awaruite (FeNi3); r2SCAN+D3; length of lattice vector a 3.497 Å; vs expt.: a = 3.552 Å (Cu3Au (L1_2) type, ordered state)
Al1 Ge1 Na1 (P4/nmm, No. 129); AM05; length of lattice vector a 4.138 Å; unit-cell edge length c 7.404 Å; vs expt.: a = 4.164, c = 7.427 Å (diffraction)